LDA gives NiAs-type MnSe (+2% (0001) biaxial strain, out-of-plane dimension fixed) (remark: without LO-TO splitting) a highest-frequency Γ mode without LO–TO splitting of 193 1/cm.

PBEsol gives GaAlNAs (space group P3m1) (-2.4% biaxial strain in the (0001) plane) an a of 3.479 Å, a c of 6.062 Å, a D_calc of 4.851 g/cm³, a nearest-neighbor distance averaged over all atoms of 2.046 Å, a shortest N–X distance (X in the first shell) of 1.883 Å and a maximum first-shell N–neighbour separation r_max of 2.082 Å.

PBE gives RhRu2 (space group P-3m1) a DOS within ~0.2 eV of EF of 1.087 states/eV per atom and an average vF of 5.208 10⁵ m/s.

r²SCAN+rVV10 predicts that cubic Ag2O has an atomic volume of 17.6 Å³ per atom. Experiment gives it a volume of 17.50 Å³/atom (diffraction).

PBEsol gives WO3 (space group Pm-3m) (+1.5% biaxial strain in the (001) plane) a lowest Γ-point phonon frequency excluding acoustic modes (imaginary reported as negative) of -345.1 1/cm.

PBE gives AlCoRu (space group I4mm) an E_f of -0.28 eV/atom.

PET-MAD-S 1.6 (machine-learned potential) gives ordered Ge1.5Si1.5N4 (space group Imm2) (+3% (001) biaxial strain) an atomic volume of 9.4 Å³ per atom.

LDA gives FeGeO6Si (space group P2) an atomic volume of 15.9 Å³ per atom.

MACE-MPA-0 (machine-learned potential) predicts that Fe (space group I4/mmm) (remark: doubtful) has an atomic volume of 10.3 Å³ per atom. Experimentally, Fe (Im-3m) has a volume of 11.84 Å³/atom (diffraction).

PBEsol gives S4SnV (space group Cmmm) (pressure: 6 GPa) an a of 7.836 Å, a b lattice parameter of 7.889 Å, a c of 3.688 Å, a D_calc of 4.340 g/cm³, a nearest-neighbor distance averaged over all atoms of 2.329 Å and a shortest Sn–X distance (X in the first shell) of 2.482 Å.

PBE+D3(BJ) predicts that alpha-OSn (space group P4/nmm) (-1% (001) biaxial strain) has an atomic volume of 17.2 Å³ per atom. In the lab, unstrained OSn (P4/nmm) shows a volume of 17.46 Å³/atom (diffraction).

PET-OMat-S (machine-learned potential) predicts that Al2PSb (space group P-4m2) has a K0 of 63 GPa.

WC predicts that TiSiO4 (space group F-43m) has a K0 of 116 GPa.

r²SCAN gives eta-AuSn4 (space group Ccce) (+0.75% (010) biaxial strain) an atomic volume of 25.7 Å³ per atom. Measurements on unstrained AuSn4 (Aea2) find a volume of 24.84 Å³/atom (diffraction).

RPBE predicts that NiTi2 (space group Fm-3m) has a DOS within ~0.2 eV of EF of 1.850 states/eV per atom, an average vF of 1.969 10⁵ m/s, a VRH shear modulus G of 12.44 GPa, a Hill-averaged Young's modulus of 36.08 GPa, an elastic constant C11 of 154.5 GPa and an elastic constant C12 of 101.4 GPa.

r²SCAN gives zinc-blende Sn0.5Ge0.5 (ε_[111] = +1%, uniaxial) a DOS within ~0.2 eV of EF of 0.027 states/eV per atom.